We ran PBEsol on C14 TiZn2 and found that its V/N is 14 Å3/atom. Experimentally, it has a volume of 15.19 Å³/atom (diffraction).
When LuB2C [Pbam] is calculated with PET-MAD-S 1.6 (machine-learned potential), the V/N is 10 Å3/atom.
We ran PBEsol on La3YO6 [Cm] and found that its V/N is 15 Å3/atom.
When copper indium telluride [Pmn2_1] is calculated with SevenNet-0 (machine-learned potential), the V/N is 31 Å3/atom. In the lab, CuInTe2 (I-42d) shows a volume of 29.33 Å³/atom (diffraction).